{"compound": "Ba1 Ga1 La1 O4", "space_group": "I4mm", "system": "(100) facet, 9.9 Å thick film", "method": "PBE0@PBE", "theoretical band gap [eV]": 4.2}
{"compound": "ordered Hf0.25Zr0.75O2", "space_group": "Pmm2", "system": "Y replacing Zr (site 2 of 2), on 1 of 12 sublattice sites", "method": "r²SCAN", "remark": "doubtful: it includes the strain energy of another functional's geometry", "substitution energy [eV]": 2.6}
{"compound": "CsCl-type iron monoaluminide", "method": "BLYP", "density of states within about 0.2 eV of the Fermi level [states/eV per atom]": 1.121, "mean Fermi velocity [10⁵ m/s]": 3.098, "spin polarisation near the Fermi level [%]": -72.79, "largest spin moment on one atom [μB]": 0.719, "experiment": "ordered moment 0 μB (for Fe)"}
{"compound": "layered hexagonal aluminium nitride", "space_group": "P63/mmc", "system": "C replacing N, on 1 of 24 sublattice sites", "method": "PBEsol", "lattice constant a [Å]": 3.302, "lattice constant c [Å]": 4.170, "mean distance from the doped site to its 5 nearest neighbours [Å]": 1.996, "change in volume per atom [%]": 0.783}
{"compound": "S2 Se2 Sn1 Zr1", "system": "neutral S vacancy in a sheet, relative to the pure elements, supercell of 36 atoms", "method": "PET-OMat-S (machine-learned potential)", "formation energy [eV]": 0.8}
{"compound": "tsumoite (bismuth monotelluride)", "system": "S replacing Te (site 2 of 3), on 1 of 18 sublattice sites", "method": "SevenNet-0+D3(BJ) (machine-learned potential)", "substitution energy [eV]": -0.3}
{"compound": "Ir1 Si2 Ti1", "space_group": "Pmc21", "system": "(010) facet, 13.9 Å thick film", "method": "vdW-DF-cx", "work function [eV]": 4.6}
{"compound": "ordered Si1.5Ge1.5N4", "space_group": "R-3m", "method": "PBEsol", "volume [Å³ per atom]": 9}
{"compound": "Al3 Cu1 Ti1", "space_group": "P3m1", "system": "(11-20) facet, 6.2 Å thick film", "method": "PBEsol", "mean distance to the nearest neighbour [Å]": 2.541, "distance between the film's outermost nuclei [Å]": 4.526, "shortest distance between two atoms [Å]": 2.378}
{"compound": "BN (boron nitride)", "system": "Si replacing N in a sheet, on 1 of 16 sublattice sites", "method": "PBE+D3", "net spin moment of the cell [μB]": 1, "largest spin moment on one atom [μB]": 0.150}
{"compound": "diamond cubic Si", "space_group": "Fd-3m", "system": "neutral Si interstitial, 54-atom cell", "method": "PBE", "remark": "doubtful", "net spin moment of the cell [μB]": 0.441, "largest spin moment on one atom [μB]": 0.048}
{"compound": "Ga4TeSe2S", "space_group": "P3m1", "system": "Br substituting for S, 1 in 4", "method": "PBE+D3(BJ)", "remark": "doubtful", "net spin moment of the cell [μB]": 0.445, "largest spin moment on one atom [μB]": 0.031}
{"compound": "ordered Sn0.5Ge0.25Si0.25", "space_group": "R3m", "system": "(11-20) facet, H-capped slab of thickness 4.3 Å", "method": "PBEsol", "surface energy relative to the bulk and H2 molecules [J/m²]": 0.354}
{"compound": "Cu1 Nb1 O3", "space_group": "R-3c", "method": "r²SCAN", "volume [Å³ per atom]": 11, "experiment": "Cu1 Nb1 O3 (C2/m): volume 13.54 Å³/atom (diffraction)"}
{"compound": "Ge1 N4 Si2", "space_group": "P21/m", "system": "(010) facet, 6.0 Å thick film", "method": "LDA", "ionization energy [eV]": 6.3}
{"compound": "Ge1 Mg3 N6 Si2", "space_group": "P31m", "method": "PBEsol", "remark": "doubtful", "mean electronic relative permittivity": 5.214}